Crystal	Space group	Case	Method	Remark	Result	experiment
Ti2CN	#166	neutral N-on-C antisite (N_C), 32-site supercell, all Δμ = 0 relative to the elemental phases	r2SCAN	doubtful: it includes the strain energy of another functional's geometry	E_f -2.08 eV	-
CdHgZnTe3	Imm2	-	SevenNet-l3i5 (machine-learned potential)	-	bulk modulus K 37 GPa	-
ReMoS2Te2	#8	ultrathin sheet, 1-layer slab	PBE	doubtful: it includes the strain energy of another functional's geometry	enthalpy of formation -0.28 eV atom⁻¹	-
antimony phosphate	#11	-	MACE-MPA-0 (machine-learned potential)	doubtful	volume 15.0 Å³ per atom	-
WNbS3Se	#156	neutral H at an interstitial site (H_i), supercell size: 24 atoms	GFN1-xTB (tight binding)	-	N(E) within ~0.4 eV of EF 0.399 states/eV per atom	-
YLuO3	R3c	-	PBEsol	doubtful	volume 13.8 Å³ per atom	-
ordered Mg0.5Zn0.5Te	#160	Ag substituting for Zn (Ag_Zn) (site 1 of 2), substitution level 1/8	PBEsol	doubtful	total spin moment ms of the cell 0.478 μ_B; largest local magnetic moment (spin contribution) 0.047 μ_B	-
silicon phosphide	-	As substituting for P (As_P) (site 2 of 3) in a sheet, substitution level 1/18	PBE	doubtful	IP 5.83 eV	-
InAl2B3N6	#157	-	LDA	-	volume 8.7 Å³ per atom	-
ScSi2NbTe8	#8	-	r2SCAN	doubtful: it includes the strain energy of another functional's geometry	enthalpy of formation -0.40 eV atom⁻¹	-
cubic AlLiK2F6	-	-	r2SCAN	-	volume 12.0 Å³ per atom	volume = 12.06 Å³/atom (diffraction)
magnesium niobate	#113	Ir substituting for Nb (Ir_Nb) (site 1 of 2), substitution level 1/8	PBEsol	-	computed maximum bandgap in the neighbourhood of the Fermi energy 0.939 eV; computed electronic gap between occupied and empty levels 0.000 eV	undoped MgNb2O6 (Pbcn): optical gap = 4.2 eV (single crystal, 15 K, optical absorption edge)
InCa2(010) surface	#62	slab thickness = 8.0 Å	r2SCAN	doubtful: it includes the strain energy of another functional's geometry	surface formation energy 0.73 J m⁻²	-
lautite (CuAsS)	-	neutral missing As atom (V_As), 24-site supercell, all Δμ = 0 relative to the elemental phases	LDA	-	E_f 1.54 eV	-
Ga3SbAs2	P3m1	-	HSEsol	-	computed band-gap energy 0.00 eV	-
cadmium telluride	-	-	PBE0@PBE	-	computed band-gap energy 2.09 eV	band gap = 1.43 eV (zincblende, 298 K)